First-principles data

1. RbK2Cu3P2 (space group R-3m): r²SCAN ΔH$_{f}$ -0.42 eV atom⁻¹
2. CoAg2CuIn2 (space group P3m1): LDA DOS near E$_{F}$ (about ±0.2 eV) 0.725 states/eV per atom, spin polarization near the Fermi level -54.94 %, highest spin moment of any atom 1.007 Bohr magnetons
3. Ir$_{4}$Rh$_{5}$Ni (space group #123), -0.5% uniaxial strain along [001]: r²SCAN volume 13.6 A^3/atom
4. ordered Ba$_{0.5}$Sr$_{0.5}$In (space group #160): WC DOS near E$_{F}$ (about ±0.2 eV) 0.439 states/eV per atom, average Fermi velocity 2.460 10⁵ m/s, arithmetic mean of the Voigt and Reuss shear moduli 11.86 GPa, E$_{Hill}$ 30.24 GPa, elastic tensor component C$_{11}$ 41.90 GPa, elastic tensor component C$_{12}$ 23.52 GPa
5. MoCrIr$_{6}$ (space group #123): MACE-MPA-0 (machine-learned potential) volume 14.4 A^3/atom
6. Ta$_{2}$Te$_{3}$ (space group #12), +0.5% biaxial strain in the (001) plane: r2SCAN+D3(BJ) DOS near E$_{F}$ (about ±0.2 eV) 0.322 states/eV per atom, ΔE vs. the undeformed cell 0.400 meV/atom, mean in-plane stress σ$_{∥}$ (positive = tensile) 0.556 GPa
7. MgTaRh$_{2}$ (space group #123): HSE06 (remark: doubtful: it relaxed to a cell whose proportions differ from the given one's by over 8%) ΔH$_{f}$ -0.73 eV atom⁻¹
8. C$_{12}$H$_{10}$Cl$_{2}$HgN$_{2}$O$_{4}$ (space group #2): r2SCAN+D3(BJ) volume 11.0 A^3/atom; vs experimental value: volume = 11.63 Å³/atom (298 K, diffraction)